First-principles data

the study of doping limits (r²SCAN+rVV10, against HSE06's band edges) predicts that Ga4SeS3 [P63/mmc] has a p-type doping limit above the valence-band top of -0.30 eV, a n-type doping limit below the conduction-band bottom of -0.22 eV and a higher doping limit of -0.22 eV.
r²SCAN+rVV10 predicts that rhodium(IV) oxide [Pnma] has a volume of 10.9 Å³ per atom.
r²SCAN predicts that the (010) surface of Hf3Pt2CuInSn2 [Imm2] has a surface energy of 1.86 J/m².
vdW-DF-cx gives germanium disulphide [P-3c1] a computed band gap of 0.65 eV. Experiment gives GeS2 (amorphous) an optical gap of 3.07 eV.
r²SCAN+rVV10 gives the (010) surface of Sc4TaN5 [Immm] a work function of 2.21 eV.
r²SCAN+rVV10 gives ZnGaAsTe [P-3m1] a volume of 25.7 Å³ per atom.
r²SCAN+rVV10, averaged at 300 K, over all directions predicts that SrAlSbO [P63mc] has a mean hole mass of 0.57 mₑ.
r²SCAN gives LiSr2Mg2GaN4 [P2_1/m] an energy of formation of -0.81 eV per atom.
r²SCAN predicts that Ba3Pd8Hg [R3m] has a density of 9.66 g/cm³, an energy above competing phases of -15 meV/atom, a cohesive energy of 3.85 eV/atom and a states at Fermi level of 0.25 per eV per atom.
r²SCAN predicts that Sc2Zr10Ga4C7I [R-3m] has a shear modulus of 95 GPa and a Young's modulus of 230 GPa.
r²SCAN+rVV10 predicts that Cs4Ag2VAsTe8 [P-1] has a net moment of 0.00 μB per atom.
HSE predicts that ordered In0.5Al0.5P [I-42d] has a computed least direct gap of 2.34 eV and a computed band gap with spin-orbit coupling of 2.32 eV. In experiments on In0.5Al0.5P (zincblende random alloy, F-43m), the smallest direct gap is 2.6 eV (film, low-temperature optical absorption).
r²SCAN+rVV10 gives Rb2Mg17Te18 [P-4m2] a volume of 33.9 Å³ per atom.
r²SCAN gives a (40-1)-oriented NiPd2Te2 surface [P2_1/m] (NM calculation) a surface energy of 0.57 J/m².
r²SCAN+D4 gives tetragonal bismuth(III) oxychloride [P4/nmm] a bulk modulus of 57 GPa. When BiOCl (P4/nmm) is measured, the bulk modulus is 54 GPa (nanostructure, high-pressure X-ray diffraction).
r²SCAN+rVV10 gives CdSc2Te4 [Fd-3m] a shear modulus of 16 GPa and a Young's modulus of 44 GPa.